DFT results

Formula & Symmetry & Case & Theory & Result & measured \\
\hline
sodium bromide & Fm-3m, no. 225 & at the lattice parameters of AgBr & PBE+D3(BJ) & calculated bandgap 4.56 eV & unstrained NaBr (Fm-3m): optical gap = 6.7 eV (lowest absorption peak) \\
CdZn₃Te₄ & Pm, no. 6 & - & PET-OMat-S (machine-learned potential) & volume 31.2 Å³ per atom & - \\
CsCl-type MnRh & - & - & DFT-LDA & DOS within ~0.2 eV of E_F 0.838 states/eV per atom; avg. Fermi velocity v_F 3.873 10⁵ m/s; spin polarization near E_F 73.83 %; highest spin moment of any atom 3.354 μ_B & MnRh (tetragonal CuAu (L1_0) type, P4/mmm): ordered moment = 2.3 μB (for Mn, 77 K, neutron diffraction) \\
Ge₉SnSi₂ & Cm, no. 8 & - & HSE & calculated bandgap 0.40 eV & - \\